{"compound": "Rb2Sn2O3", "space_group": "R-3m", "method": "HSE06+SOC", "undoped thermopower at 900 K with ∇T along a [uV/K]": 233, "S_c (undoped, 900 K) [uV/K]": 243}
{"compound": "Bi8Se9", "space_group": "R-3m", "system": "Bi 4f core level, reference: bismuth, in space group 166", "method": "r²SCAN", "core-level binding energy referenced to the Fermi level [eV]": 157.95, "core-level shift [eV]": 0.95, "initial-state CLS [eV]": 0.80, "screening contribution to the core-level shift [eV]": 0.15}
{"compound": "ZnMnScS4", "space_group": "Imma", "method": "r²SCAN", "Zn a-axis RMS displacement at 298 K [angstrom]": 0.103, "RMS atomic displacement (Zn, b axis, 298 K) [angstrom]": 0.107, "u_rms of Zn along c at 298 K [angstrom]": 0.102, "Mn a-axis RMS displacement at 298 K [angstrom]": 0.103, "RMS atomic displacement (Mn, b axis, 298 K) [angstrom]": 0.095, "u_rms of Mn along c at 298 K [angstrom]": 0.086}
{"compound": "Sr2InF7", "space_group": "P2_1/c", "method": "r²SCAN", "average phonon frequency of the Sr atoms [1/cm]": 142, "average phonon frequency of the In atoms [1/cm]": 184, "average phonon frequency of the F atoms [1/cm]": 276}
{"compound": "costibite CoSbS", "space_group": "Pmn2_1", "method": "r²SCAN", "heat of formation [eV per atom]": -0.36}
{"compound": "Ni9O10", "space_group": "P-1", "system": "at 300 K", "method": "r²SCAN+U", "phonon thermal conductivity (κ_ph) [W m⁻¹ K⁻¹]": 12, "monoisotopic lattice thermal conductivity [W m⁻¹ K⁻¹]": 12, "κ_ph with boundary scattering for 100 nm grains [W m⁻¹ K⁻¹]": 7.4, "lattice thermal diffusivity (D_lat) [mm²/s]": 3.5, "C_V/V [MJ/(m³ K)]": 3.48, "heat-capacity-weighted mean anharmonic linewidth relative to frequency (%)": 1.4}
{"compound": "α-As2Te3", "space_group": "C2/m", "system": "conduction electrons", "method": "HSE06+SOC", "thermoelectric power (TEP) at 300 K with doping of 1e+18 per cubic centimetre [uV/K]": -342, "thermoelectric power (TEP) at 300 K with doping of 1e+19 per cubic centimetre [uV/K]": -171, "thermoelectric power (TEP) at 300 K with doping of 1e+20 per cubic centimetre [uV/K]": -86, "thermoelectric power (TEP) at 300 K with doping of 1e+21 per cubic centimetre [uV/K]": -34}
{"compound": "Cu4TiSe4", "space_group": "I-42m", "system": "at 300 K", "method": "r²SCAN", "third- to second-order force ratio F_3/F_2 in percent at classical thermal displacements": 21, "100 × τ_4ph⁻¹/τ_total⁻¹ for heat-carrying modes": 12, "tunnelling contribution as a percentage of thermal conductivity": 3}
{"compound": "KGeON", "space_group": "Pca2_1", "system": "conduction electrons", "method": "r²SCAN+SOC", "thermoelectric power (TEP) at 900 K with doping of 1e+18 per cubic centimetre [uV/K]": -511, "thermoelectric power (TEP) at 900 K with doping of 1e+19 per cubic centimetre [uV/K]": -315, "thermoelectric power (TEP) at 900 K with doping of 1e+20 per cubic centimetre [uV/K]": -139}
{"compound": "Ga2Al2As2O9", "space_group": "Pbam", "system": "holes", "method": "HSE06+SOC", "thermoelectric power (TEP) at 600 K with doping of 1e+18 per cubic centimetre [uV/K]": 815, "thermoelectric power (TEP) at 600 K with doping of 1e+19 per cubic centimetre [uV/K]": 617, "thermoelectric power (TEP) at 600 K with doping of 1e+20 per cubic centimetre [uV/K]": 419, "thermoelectric power (TEP) at 600 K with doping of 1e+21 per cubic centimetre [uV/K]": 220}
{"compound": "BaEr2NiO5", "space_group": "Immm", "method": "r²SCAN+U", "F_vib(50 K) [meV per atom]": 52, "F_vib(100 K) [meV per atom]": 50, "F_vib(200 K) [meV per atom]": 37, "F_vib(298 K) [meV per atom]": 15, "F_vib(600 K) [meV per atom]": -90, "F_vib(1000 K) [meV per atom]": -286}
{"compound": "CaSc2Te4", "space_group": "P2/m", "method": "HSE06+SOC", "300 K conductivity-to-relaxation-time ratio (undoped) [×10¹⁸ per Ω m s]": 3.4e-05, "600 K conductivity-to-relaxation-time ratio (undoped) [×10¹⁸ per Ω m s]": 0.019, "900 K conductivity-to-relaxation-time ratio (undoped) [×10¹⁸ per Ω m s]": 0.21}
{"compound": "dolomite-type MnSn(BO3)2", "method": "r²SCAN+U", "magnetic moment [μB/atom]": 0.00, "observed": "saturation moment per atom = 0.502 μB (powder, in a saturating field, 1.8 K, saturation magnetization in fields up to 14 T)"}
{"compound": "InSbS", "space_group": "Cm", "method": "r²SCAN+rVV10 and r²SCAN", "elastic stiffness C44 [GPa]": 24.6, "elastic stiffness C55 [GPa]": 19.0, "elastic stiffness C66 [GPa]": 22.6, "elastic stiffness C15 [GPa]": 7.3, "elastic stiffness C25 [GPa]": 8.7, "elastic stiffness C35 [GPa]": -0.8}
{"compound": "CdZn2Se3", "space_group": "Cc", "system": "conduction electrons", "method": "r²SCAN+SOC", "thermoelectric power (TEP) at 300 K with doping of 1e+18 per cubic centimetre [uV/K]": -224, "thermoelectric power (TEP) at 300 K with doping of 1e+19 per cubic centimetre [uV/K]": -77, "thermoelectric power (TEP) at 300 K with doping of 1e+20 per cubic centimetre [uV/K]": -21}
{"compound": "NaNbS6", "space_group": "Cc", "method": "r²SCAN", "refractive index with the optical electric field at polar angle 85° from the z-axis and azimuthal angle 0° from the x-axis": 2.237, "n_b": 2.266, "refractive index with the optical electric field at polar angle 5° from the z-axis and azimuthal angle 180° from the x-axis": 2.735}